rev-vdW-DF2 gives Ge2ScGaSe5 (space group No. 156) a formation enthalpy of -0.69 eV/atom.
PBE+U predicts that V2CuBaF11 (space group No. 87) has a formation enthalpy of -2.97 eV/atom.
r²SCAN gives BaCu2S2 (space group I4/mmm) a formation enthalpy of -1.13 eV/atom.
PBE gives CuNaAs (space group No. 194) a formation enthalpy of -0.22 eV/atom.
r²SCAN gives Mo2S3Se (space group No. 156) (remark: doubtful: it includes the strain energy of another functional's geometry) a formation enthalpy of -0.92 eV/atom.
LDA gives copper(II) selenide (CuSe) (space group No. 216) a formation enthalpy of -0.10 eV/atom. When CuSe (P63/mmc) is measured, the formation enthalpy is -39.6 kJ/mol (at 298 K, by calorimetry).
PET-OMAD-S (machine-learned potential) gives Ag3CuCl2Br2 (space group R-3m) a formation enthalpy of -0.34 eV/atom.
MACE-MPA-0 (machine-learned potential) gives wurtzite HgTe (space group P63mc) (started as Cmc21) a formation enthalpy of -0.19 eV/atom. Experiment gives HgTe (cubic, F-43m) a formation enthalpy of -32.2 kJ/mol, or -0.167 eV/atom (298 K).